{"formula": "Ba2La2NiW2O12", "sg": "R-3m", "xc": "r²SCAN+U", "net magnetic moment [μB/atom]": 0.11, "observed": "Ba2La2NiW2O12 (R-3): saturation moment per atom 0.09842 μB (powder, 2 K, SQUID saturation magnetization)"}
{"formula": "ScCo12B6", "sg": "R-3m", "xc": "r²SCAN", "net magnetic moment [μB/atom]": 0.51}
{"formula": "MnRh4Sn2", "sg": "R-3m", "xc": "r²SCAN", "net magnetic moment [μB/atom]": 0.00}
{"formula": "K2Cu2NpTe4", "sg": "C2/m", "xc": "r²SCAN+rVV10", "net magnetic moment [μB/atom]": 0.00}